formula; symmetry; method; remark; formation energy [eV/atom]; experiment
tungsten tetrachloride oxide; I4, no. 79; BEEF-vdW; -; -1.32; formation enthalpy = -671.1 kJ/mol (298.15 K)
spinel zinc thiochromite; Fd-3m, no. 227; r²SCAN+D3; D3 may have made this false; -1.11; -
CeCoIn5; P4/mmm; revTPSS; -; -0.28; -
half-Heusler GdPdBi; -; DFT (PBE); -; -0.94; -
rock-salt lanthanum monosulphide; Fm-3m, no. 225; SCAN; -; -2.43; formation enthalpy = -456 kJ/mol (298 K)
rock-salt thulium monoarsenide; Fm-3m, no. 225; SCAN; -; -1.68; formation enthalpy = -72.8 kcal/mol (NaCl structure)
eulytite-type bismuth orthogermanate; -; vdW-DF-cx; -; -1.55; -
C15 Laves phase CeIr2; -; r²SCAN+rVV10, corrected for spin-orbit coupling; -; -0.81; -
cubic cobalt diselenide; Pa-3, no. 205; vdW-DF2; -; -0.19; formation enthalpy = -92.5 kJ/mol, or -0.32 eV/atom (298.15 K, from cell measurements at 343 to 431 K, electrochemical cell)
δ-molybdenum mononitride; P6_3mc, no. 186; PBE+D3; -; -0.51; MoN (phase not stated): formation enthalpy = -17 kcal/mol
cobaltous carbonate; R-3c, no. 167; r²SCAN0; -; -1.73; formation enthalpy = -723 kJ/mol, or -1.5 eV/atom
B20 MnSi; P213; SCAN; -; -0.34; formation enthalpy = -60.7 kJ/mol (298 K)
Heusler Mn2VAl; Fm-3m; revPBE+D3; -; -0.35; -
Heusler Ni2TiGa; -; hybrid DFT (HSE06); -; -0.56; formation enthalpy = -170 kJ/mol (298 K, direct reaction calorimetry)
AlB2-type lutetium diboride; P6/mmm, no. 191; SCAN; -; -0.73; -
fluorite-type strontium dichloride; -; optB86b-vdW; -; -2.75; formation enthalpy = -828.4 kJ/mol (298 K)
chalcopyrite silver thioaluminate; -; DFT (PBEsol); -; -0.76; -
Na2 S6 Sn2 Zn1; Fdd2, no. 43; DFT (PBEsol); -; -0.71; -
Cu12Sb4S13 tetrahedrite; -; revPBE+D3; -; -0.20; formation enthalpy = -929.8 kJ/mol (powder, 298 K, EMF with a Cu+ solid electrolyte)
PbSiO3; P2/c; r²SCAN+rVV10; -; -2.41; formation enthalpy = -273.83 kcal/mol (alamosite)
dithallium oxide; R-3m, no. 166; PET-OMATPES (a learned potential that was trained on r²SCAN), at its own relaxed structure and not DFT's; -; -0.67; formation enthalpy = -44 kcal/mol (298 K)
vanadyl molybdate; P4/n, no. 85; DFT (PBE); -; -2.15; -
L10 PtHg; -; BLYP; -; 0.28; -
RbSb; P212121; r²SCAN+D3; -; -0.57; formation enthalpy = -100 kJ/mol (298.15 K, National Bureau of Standards selected value)